DFT results

We ran optB86b-vdW on Hf₆NiSb₂ (space group P6̄2m, #189) (with the lattice vectors of Hf₆NiGa₂) and found that its density of electronic states g(E) within roughly 0.2 eV on either side of the Fermi level is 0.550 states/eV per atom.
We ran SevenNet-l3i5 (machine-learned potential) on MgYAl4 (space group Immm) and found that its Hill-averaged shear modulus G_H is 31.28 GPa, its VRH-averaged elastic modulus E is 80.76 GPa, its Poisson's ratio (Voigt–Reuss–Hill average) is 0.291, its aggregate compressional wave velocity V_P is 5.860 km/s, its aggregate shear-wave velocity V_S is 3.182 km/s and its θ_D^el is 390.6 K.
We ran PET-OMat-S (machine-learned potential) on Ta₅Mo (space group C2/m, #12) and found that its cell volume per atom is 18 Å³/atom.
When LiSrP (space group P63/mmc) (on the lattice of LiSrAs) is calculated with r2SCAN, the threshold energy for strong absorption (10 per micrometer) is 2.606 eV, the 589 nm reflectivity is 28.17 %, the optical constant n at 589 nm is 3.249, the k at 589 nm is 0.199, the optical constant n at 193 nm is 1.505 and the k at 193 nm is 1.969.
When InAl₃Sb₄ (space group P3m1, #156) (biaxial ε_∥ = +3%, (112̄0) plane) is calculated with PBE0, the lowest zone-centre optic mode frequency (negative when imaginary) is 37.49 cm-1.
When Sn₄SSeTe₂ (space group Pmm2, #25) is calculated with LDA, the ΔE_f is -0.4 eV atom⁻¹.
We ran M06-SX on GeS (space group P3m1) and found that its calculated E_g^dir is 2.731 eV. Experimentally, GeS (Pnma) has a smallest direct gap of 1.6 eV (single crystal, room-temperature absorption).
When Hf3S4Se2 (space group Cm) is calculated with vdW-DF-cx (remark: doubtful: it includes the strain energy of another functional's geometry), the ΔE_f is -1.7 eV atom⁻¹.
We ran MACE-MPA-0 (machine-learned potential) on SrCuNiZn₂ (space group Cmcm, #63) and found that its Hill-averaged shear modulus G_H is 22.42 GPa, its VRH-averaged elastic modulus E is 59.43 GPa, its Poisson's ratio (Voigt–Reuss–Hill average) is 0.325, its aggregate compressional wave velocity V_P is 3.803 km/s, its aggregate shear-wave velocity V_S is 1.936 km/s and its θ_D^el is 242.4 K.
We ran r2SCAN+SOC on HfNbC2 (space group P-6m2) and found that its density of electronic states g(E) within roughly 0.2 eV on either side of the Fermi level is 0.262 states/eV per atom and its average electron speed at the Fermi level is 6.385 10⁵ m/s.
When BaF2 (space group P-62m) is calculated with PET-MAD-S 1.6 (machine-learned potential), the cell volume per atom is 18 Å³/atom. Measurements on BaF2 (Fm-3m) find a volume of 19.86 Å³/atom (diffraction).
When BaZnCdO₃ (space group Imm2, #44) is calculated with MACE-MPA-0 (machine-learned potential), the cell volume per atom is 15 Å³/atom.
When SnTiPtSe₆ (space group R3, #146) is calculated with rev-vdW-DF2, the cell volume per atom is 24 Å³/atom.
When YLiO₂ (space group R3̄m, #166) is calculated with r2SCAN, the directionally averaged hole effective mass (harmonic mean) is 1.388 mₑ and the median energy of optical excitations is 9.265 eV.
When Al₃NP₂ (space group Imm2, #44) is calculated with WC (remark: doubtful: the gap is so narrow that the bands may be inverted), the CBM effective mass is 0.34 mₑ.
When AuCrSe₂ (space group R3m, #160) is calculated with HSE12s (remark: without LO-TO splitting), the ω_max(Γ) is 303 cm-1.